{"formula": "calcite-type gallium borate", "xc": "DFT-r2SCAN", "D_calc [g/cm³]": 4.956, "mean nearest-neighbour (NN) spacing [Å]": 1.502, "unit-cell parameter a [Å]": 4.582, "cell parameter along the c axis [Å]": 14.21, "average nearest-neighbor distance around Ga (CN = 6) [Å]": 1.996, "experiment": "a = 4.566, c = 14.176 Å (single crystal, 100 K, single-crystal X-ray diffraction)"}